Calculated properties

## orthorhombic Al5Sb3Te3 (Pmm2), +1.5% equibiaxial strain in (001)
DD-RSH-CAM results
computed energy band gap: 1.4 eV

## tetragonal MoRu5Si4 (P4/mmm)
rev-vdW-DF2 results
N(E) within ~0.2 eV of EF: 0.318 states/eV per atom

## purple gold (AuAl2), under +1.5% shear between [001] and [110]
r²SCAN results
reflectance R at λ = 589 nm: 53.19 %
refractive index n (λ = 589 nm): 0.723
absorption index k at 589 nm: 1.791
refractive index n (λ = 193 nm): 0.919
absorption index k at 193 nm: 2.029

## tetragonal HfWN (P4/nmm)
PET-OMat-S (machine-learned potential) results
single-crystal elastic constant C44: 115.9 GPa
VRH Poisson's ratio: 0.281
vL (polycrystal): 5.293 km s⁻¹
polycrystalline shear wave velocity: 2.919 km s⁻¹
θD from elastic constants: 407.8 K

## tetragonal GeSi4C4Sn (I-4)
TASK results
direction-averaged hole mass mh (harmonic mean): 0.673 mₑ

## tetragonal GdNbO4, +2.4% equibiaxial strain in (001)
GGA-PBEsol results
magnetization M: 1.2 μB per atom

## rhombohedral Cs4CrGeBr12 (R-3m)
PBEsol+DMFT results
largest paramagnetic-state d-shell local moment at long times: 2.479 Bohr magnetons
maximum instantaneous local moment of a d shell: 2.832 Bohr magnetons

## tetragonal CClN (P4/nmm)
DSH results
computed smallest valence-to-conduction band gap at the same k-point: 10.27 eV

## cubic IrCo3 (Pm-3m), at the lattice parameters of IrPd3
r²SCAN results
magnetization M: 1.8 μB per atom

## tetragonal Pb3ZrTi2O9 (P4/mmm), at 6 gigapascals
r²SCAN results
mean atomic volume: 13 Å³/atom

## orthorhombic VBr2Cl (Ama2), at the lattice parameters of TiBr2Cl
r2SCAN+rVV10 results
magnetization M: 0.5 μB per atom

## rhombohedral PdPt2Si4 (R-3m), -2.4% equibiaxial strain in (0001)
GGA-PBEsol results
mean atomic volume: 15 Å³/atom

## monoclinic C3H6WN2O6 (P2_1/m)
MS1 results
remark: doubtful: it includes the strain energy of another functional's geometry
ΔHf: -0.6 eV per atom

## Li3Zn (Fm-3m)
HSE results
remark: doubtful: it includes the strain energy of another functional's geometry
ΔHf: -0.1 eV per atom

## VGa2O4 (Imma)
HSE results
computed energy band gap: 0.0 eV

## HgSb2SeSCl2 (Cm), +1% biaxial strain in the (100) plane
HSE results
remark: doubtful: two programs disagree under PBEsol
computed energy band gap: 1.8 eV

## tetragonal Zr2FeIr2CoAl2 (P-4m2), uniaxially strained by +1.5% along [001], zero transverse strain
HSE results
computed energy band gap: 0.0 eV

## LaRuAl (C2/m)
r2SCAN+rVV10 results
remark: doubtful: it includes the strain energy of another functional's geometry
ΔHf: -0.5 eV per atom

## hexagonal Gd2O3 (P-3m1), (11-20) biaxial strain, ε∥ = +1.6%, ε⊥ = 0
GGA-PBEsol results
average electron effective mass: 2.95 mₑ

## tetragonal SrMnSb2 (P4/nmm)
HSE results
magnetization M: 0.0 μB per atom

## monoclinic C6H6S6 (P2_1/c), at 1.5 gigapascals
rVV10 results
average electron effective mass: 1.33 mₑ

## rhombohedral SrLa2Pd9 (R-3m), at 12 gigapascals
r²SCAN results
volumetric strain: -8.015 %

## D019 WCo3 (P63/mmc)
MS-PBEl results
magnetization M: 0.3 μB per atom

## triclinic C14H18Br2N2Pd (P-1), at 6 gigapascals
r2SCAN+D3(BJ) results
mean atomic volume: 8 Å³/atom
lab value: C14H18Br2N2Pd (P-1) at ambient pressure: volume = 10.39 Å³/atom (100 K, diffraction)

## rhombohedral SrCa3Pt2Pd (R3m), ordered, space group R3m, 50% unlike pairs
OFR2 results
N(E) within ~0.4 eV of EF: 0.324 states/eV per atom

## tetragonal SrAu2P2 (I4/mmm)
HSE results
ΔHf: -0.5 eV per atom

## GeSi8C (R3m)
r²SCAN results
a-axis lattice constant: 3.726 Å
unit-cell parameter c: 45.90 Å
D_calc: 2.792 g cm⁻³
average nearest-neighbor distance: 2.224 Å

## monoclinic Li3VO4 (P2/c), uniaxially strained by -3% along [010], zero transverse strain
sX-LDA results
computed energy band gap: 3.8 eV
lab value: unstrained Li3VO4 (Pmn21): optical gap = 3.87 eV (single crystal, UV-visible transmission edge)

## rock-salt TaN, at 2.5 gigapascals
optB88-vdW results
N(E) within ~0.2 eV of EF: 0.423 states/eV per atom
avg. Fermi velocity vF: 9.674 10⁵ m/s

## tetragonal SrCu2O2 (I4_1/amd), +1.5% [110] uniaxial strain
r²SCAN results
direction-averaged hole mass mh (harmonic mean): 0.805 mₑ
strain energy: 0.570 meV per atom
stress along the uniaxial loading direction (positive for tension): 0.854 GPa

## PtAlO4 (Cmmm)
GGA-PBEsol results
N(E) within ~0.4 eV of EF: 0.393 states/eV per atom
energy relative to the I41md ordering: 14.35 meV per atom

## hexagonal Ni5Cu (P-6m2)
r²SCAN results
mean atomic volume: 11 Å³/atom